Calculated properties

Within GGA-PBEsol, NaLaSn₂O₆ (Amm2, No. 38) is found to have a ρ_calc of 6.220 g/cm^3, a mean nearest-neighbour (NN) spacing of 2.139 Å, a lattice parameter a of 8.166 Å, a b-axis lattice constant of 5.683 Å, a length of lattice vector c of 5.698 Å and an average distance from the Sn site to its 6 nearest neighbors of 2.038 Å.
GeSi11 (P3m1) was studied in GGA-PBEsol, where its ρ_calc equals 2.608 g/cm^3, its mean nearest-neighbour (NN) spacing equals 2.355 Å, its lattice parameter a equals 3.855 Å, its length of lattice vector c equals 18.88 Å and its average distance from the Ge site to its 4 nearest neighbors equals 2.381 Å.
Within GGA-PBEsol, ordered In₀.₅Al₁.₅O₃ (R3, No. 146) is found to have a ρ_calc of 5.117 g/cm^3, a mean nearest-neighbour (NN) spacing of 1.898 Å, a lattice parameter a of 4.963 Å, a length of lattice vector c of 13.32 Å and an average distance from the In site to its 6 nearest neighbors of 2.169 Å.
WTeO₆ (P4/mmm, No. 123) was studied in GGA-PBE, where its ρ_calc equals 6.038 g/cm^3, its mean nearest-neighbour (NN) spacing equals 1.911 Å, its lattice parameter a equals 3.828 Å, its length of lattice vector c equals 7.645 Å and its average distance from the Te site to its 6 nearest neighbors equals 1.915 Å.
Ti (Im3̄m, No. 229) was studied in GGA-PBEsol, where its ρ_calc equals 4.831 g/cm^3, its mean nearest-neighbour (NN) spacing equals 2.775 Å, its lattice parameter a equals 3.205 Å and its minimum distance from Ti to any other atom equals 2.775 Å. When Ti (Im-3m) is measured, the density is 4.35 g/cm³ (β, bcc, high-temperature phase) and a = 3.307 Å (β (bcc), above 900 °C).
Within GGA-PBEsol, Zn₂AlTaO₆ (Fm3̄m, No. 225) is found to have a ρ_calc of 6.673 g/cm^3, a mean nearest-neighbour (NN) spacing of 2.013 Å, a lattice parameter a of 7.564 Å and an average distance from the Zn site to its 12 nearest neighbors of 2.675 Å.
Within GGA-PBEsol, Pb₂CaMoO₆ (Fm3̄m, No. 225) is found to have a ρ_calc of 7.654 g/cm^3, a mean nearest-neighbour (NN) spacing of 2.140 Å, a lattice parameter a of 8.247 Å and an average distance from the Pb site to its 12 nearest neighbors of 2.920 Å.
Within GGA-PBEsol, ordered Cd₁.₅Mg₀.₅SnO₄ (Pm, No. 6) is found to have a ρ_calc of 7.032 g/cm^3, a mean nearest-neighbour (NN) spacing of 2.118 Å, a lattice parameter a of 5.489 Å, a b-axis lattice constant of 3.172 Å, a length of lattice vector c of 9.860 Å and a lattice parameter β (conventional cell) of 90.08 deg.
RuNiAl₂ (I4/mmm, No. 139) was studied in GGA-PBEsol, where its ρ_calc equals 7.083 g/cm^3 and its mean nearest-neighbour (NN) spacing equals 2.521 Å.
Within GGA-PBEsol, PbZn₅Se₃Te₃ (P3m1, No. 156) is found to have a ρ_calc of 5.891 g/cm^3, a mean nearest-neighbour (NN) spacing of 2.552 Å, a lattice parameter a of 4.127 Å, a length of lattice vector c of 22.05 Å and an average distance from the Pb site to its 4 nearest neighbors of 3.098 Å.
ZrTaSi₄ (C2/m, No. 12) was studied in r²SCAN, where its ρ_calc equals 6.753 g/cm^3, its mean nearest-neighbour (NN) spacing equals 2.530 Å, its lattice parameter a equals 14.48 Å, its b-axis lattice constant equals 3.618 Å, its length of lattice vector c equals 7.217 Å and its lattice parameter β (conventional cell) equals 90.03 deg.
Within GGA-PBE, ScBi3O6 (R3) is found to have a ρ_calc of 8.120 g/cm^3, a mean nearest-neighbour (NN) spacing of 2.209 Å, a lattice parameter a of 6.012 Å, a length of lattice vector c of 15.05 Å and an average distance from the Bi site to its 6 nearest neighbors of 2.413 Å.
WIr3 (Pm-3m) was studied in GGA-PBEsol, where its ρ_calc equals 21.97 g/cm^3, its mean nearest-neighbour (NN) spacing equals 2.729 Å, its lattice parameter a equals 3.859 Å and its average distance from the W site to its 12 nearest neighbors equals 2.729 Å.
Within GGA-PBEsol, VRh3 (Pm-3m) is found to have a ρ_calc of 11.28 g/cm^3, a mean nearest-neighbour (NN) spacing of 2.655 Å, a lattice parameter a of 3.755 Å and an average distance from the V site to its 12 nearest neighbors of 2.655 Å. In the lab, VRh3 (Pm-3m) shows a = 3.795 Å (L1_2).
Within r²SCAN, B19 TiPd (Pmma) is found to have a ρ_calc of 8.275 g/cm^3, a mean nearest-neighbour (NN) spacing of 2.726 Å, a lattice parameter a of 4.567 Å, a b-axis lattice constant of 2.782 Å, a length of lattice vector c of 4.873 Å and a minimum distance from Pd to any other atom of 2.726 Å. Experimentally, it has a = 4.55 Å (powder, X-ray diffraction, on the paper's own axes).
NbAl₂ (P6₂22, No. 180) was studied in GGA-PBEsol, where its ρ_calc equals 4.898 g/cm^3, its mean nearest-neighbour (NN) spacing equals 2.715 Å, its lattice parameter a equals 4.978 Å, its length of lattice vector c equals 6.961 Å and its average distance from the Nb site to its 10 nearest neighbors equals 2.810 Å.